Calculated properties

DFT (r2SCAN) run on SbO2F (C2/c) (remark: without LO-TO splitting) finished: maximum zone-center phonon frequency (no LO-TO splitting) = 860 cm^-1
DFT (r2SCAN) run on Zr2FeNiSb2 (R3m) (remark: without LO-TO splitting) finished: maximum zone-center phonon frequency (no LO-TO splitting) = 264 cm^-1
DFT (r2SCAN) run on trigonal Ca1 Mn2 P2 (P-3m1) (remark: without LO-TO splitting) finished: maximum zone-center phonon frequency (no LO-TO splitting) = 303 cm^-1
r²SCAN+rVV10 run on Hg4TeSe3 (Pmn21) (remark: has imaginary modes; without LO-TO splitting) finished: maximum zone-center phonon frequency (no LO-TO splitting) = 177 cm^-1
r²SCAN+rVV10 run on wurtzite cadmium(II) telluride (P63mc) (remark: without LO-TO splitting) finished: maximum zone-center phonon frequency (no LO-TO splitting) = 147 cm^-1 [measured: CdTe (F-43m): highest zone-centre phonon 141 cm⁻¹ (Raman scattering)]
DFT (r2SCAN) run on orthorhombic As1 Be1 P1 Sn1 (I212121) (remark: without LO-TO splitting) finished: maximum zone-center phonon frequency (no LO-TO splitting) = 542 cm^-1
DFT (r2SCAN) run on tetragonal Ba3 Cl2 Er2 O5 (I4/mmm) (remark: has imaginary modes; without LO-TO splitting) finished: maximum zone-center phonon frequency (no LO-TO splitting) = 703 cm^-1
r²SCAN+rVV10 run on orthorhombic N1 O6 Te1 Y1 (Cmce) (remark: without LO-TO splitting) finished: maximum zone-center phonon frequency (no LO-TO splitting) = 1555 cm^-1
r²SCAN+rVV10 run on monoclinic Ag1 Cu1 Sn1 Te3 (P21/m) (remark: has imaginary modes; without LO-TO splitting) finished: maximum zone-center phonon frequency (no LO-TO splitting) = 223 cm^-1
DFT (r2SCAN) run on monoclinic Ag2 Mn1 S3 (Cc) (remark: without LO-TO splitting) finished: maximum zone-center phonon frequency (no LO-TO splitting) = 372 cm^-1
r²SCAN+U+rVV10 run on monoclinic Mn5 O12 Ti1 (C2/m) (remark: without LO-TO splitting) finished: maximum zone-center phonon frequency (no LO-TO splitting) = 654 cm^-1
DFT (r2SCAN) run on γ-YDS (remark: without LO-TO splitting) finished: maximum zone-center phonon frequency (no LO-TO splitting) = 1126 cm^-1
r²SCAN+rVV10 run on Bi2S3 (R-3m) (remark: without LO-TO splitting) finished: maximum zone-center phonon frequency (no LO-TO splitting) = 269 cm^-1
DFT (r2SCAN) run on half-Heusler ZrCoSb (F-43m) (remark: without LO-TO splitting) finished: maximum zone-center phonon frequency (no LO-TO splitting) = 233 cm^-1
DFT (r2SCAN) run on rhombohedral tin niobate (R3) (remark: without LO-TO splitting) finished: maximum zone-center phonon frequency (no LO-TO splitting) = 937 cm^-1
DFT (r2SCAN) run on monoclinic N5 Y6 (C2/m) (remark: without LO-TO splitting) finished: maximum zone-center phonon frequency (no LO-TO splitting) = 512 cm^-1
DFT (r2SCAN) run on tetragonal Al8 Fe4 Hf1 (I4/mmm) (remark: without LO-TO splitting) finished: maximum zone-center phonon frequency (no LO-TO splitting) = 427 cm^-1
r²SCAN+U run on triclinic Mg2 Mn1 O6 Ta1 (P1) (remark: without LO-TO splitting) finished: maximum zone-center phonon frequency (no LO-TO splitting) = 787 cm^-1
DFT (r2SCAN) run on orthorhombic Cd2 Mg1 S3 (Imm2) (remark: without LO-TO splitting) finished: maximum zone-center phonon frequency (no LO-TO splitting) = 338 cm^-1
DFT (r2SCAN) run on monoclinic Cu1 F5 Zn1 (C2/c) (remark: has imaginary modes; without LO-TO splitting) finished: maximum zone-center phonon frequency (no LO-TO splitting) = 593 cm^-1
DFT (r2SCAN) run on monoclinic Na6 Sn2 Zn1 (C2/m) (remark: without LO-TO splitting) finished: maximum zone-center phonon frequency (no LO-TO splitting) = 237 cm^-1
DFT (r2SCAN) run on tetragonal PZT 25/75 (I4mm) (remark: without LO-TO splitting) finished: maximum zone-center phonon frequency (no LO-TO splitting) = 830 cm^-1
r²SCAN+rVV10 run on orthorhombic Ag1 Rb1 Se3 Th1 (Cmcm) (remark: without LO-TO splitting) finished: maximum zone-center phonon frequency (no LO-TO splitting) = 192 cm^-1
DFT (r2SCAN) run on tetragonal Na4 Np1 O5 (I4/m) (remark: without LO-TO splitting) finished: maximum zone-center phonon frequency (no LO-TO splitting) = 665 cm^-1
DFT (r2SCAN) run on boric oxide-II (remark: without LO-TO splitting) finished: maximum zone-center phonon frequency (no LO-TO splitting) = 1257 cm^-1
DFT (r2SCAN) run on orthorhombic Cu3 Ge1 O4 (Pmn21) (remark: without LO-TO splitting) finished: maximum zone-center phonon frequency (no LO-TO splitting) = 762 cm^-1
DFT (r2SCAN) run on monoclinic Mo1 O5 Zr1 (C2/c) (remark: without LO-TO splitting) finished: maximum zone-center phonon frequency (no LO-TO splitting) = 973 cm^-1
DFT (r2SCAN) run on tetragonal Ge1 N4 Si1 Zn2 (I-4) (remark: without LO-TO splitting) finished: maximum zone-center phonon frequency (no LO-TO splitting) = 835 cm^-1
r²SCAN+rVV10 run on Cs3TaSe4 (Pnma) (remark: without LO-TO splitting) finished: maximum zone-center phonon frequency (no LO-TO splitting) = 293 cm^-1
r²SCAN+rVV10 run on orthorhombic Cs1 Hg1 Pr1 Se3 (Cmcm) (remark: without LO-TO splitting) finished: maximum zone-center phonon frequency (no LO-TO splitting) = 189 cm^-1
DFT (r2SCAN) run on tetragonal Mg1 Ni2 Sb2 Ti1 (I-42d) (remark: without LO-TO splitting) finished: maximum zone-center phonon frequency (no LO-TO splitting) = 279 cm^-1
DFT (r2SCAN) run on Lu2CdS4 thiospinel (remark: without LO-TO splitting) finished: maximum zone-center phonon frequency (no LO-TO splitting) = 349 cm^-1